First-principles data

Within PET-OMAD-S (machine-learned potential), YRhTe (F-43m, no. 216) is found to have a bulk elastic modulus of 108 GPa.
Ta2O5 (tantala) (C2/m, no. 12) was studied in r²SCAN, where its unit-cell edge length a equals 8.447 Å, its cell length b equals 6.764 Å, its unit-cell parameter c equals 5.603 Å, its average nearest-neighbor distance equals 1.867 Å and its cell angle beta (conventional cell) equals 130.0 degrees.
Pd (Fm-3m) was studied in EAM (force field), where its atomic volume equals 14.7 A^3/atom. In the lab, Pd (Fm-3m) shows a volume of 14.75 Å³/atom (diffraction).
Within PBEsol, ordered In1.5Al0.5O3 (P-6m2, no. 187) is found to have a formation energy per atom of -1.94 eV/atom.
Within LDA, Hf2N (dihafnium nitride) (R-3m, no. 166) is found to have a formation energy per atom of -1.52 eV/atom.
Within optB88-vdW, Al2ZrN2 (R-3m, no. 166) is found to have a formation energy per atom of -1.23 eV/atom.
Within optPBE-vdW, ZrSSe (P2_1/m, no. 11) (under biaxial strain of +1.5% in the (100) plane, other dimensions fixed) is found to have a strain energy E_s of 4.490 meV per atom and an average in-plane normal stress (+ tensile, − compressive) of 1.933 GPa.
Within r²SCAN, BaCuZn2 (R3m) is found to have a formation energy per atom of -0.19 eV/atom.
RhAl3 (P4/nmm) was studied in r²SCAN, where its N(E) within ~0.2 eV of E_F equals 0.401 states/eV per atom.
La3ZnIn2 (P4/mmm) (+2.25% biaxial strain in the (001) plane) was studied in PBEsol, where its softest optical mode frequency at q = 0 (negative if unstable) equals 60.47 1/cm.
SrCdOSe (P6_3mc, no. 186) was studied in r2SCAN+rVV10, where its computed VBM–CBM gap equals 1.95 eV.
LiScNiSi (F-43m, no. 216) was studied in rev-vdW-DF2, where its harmonic mean of the directional hole effective masses equals 0.417 m_e.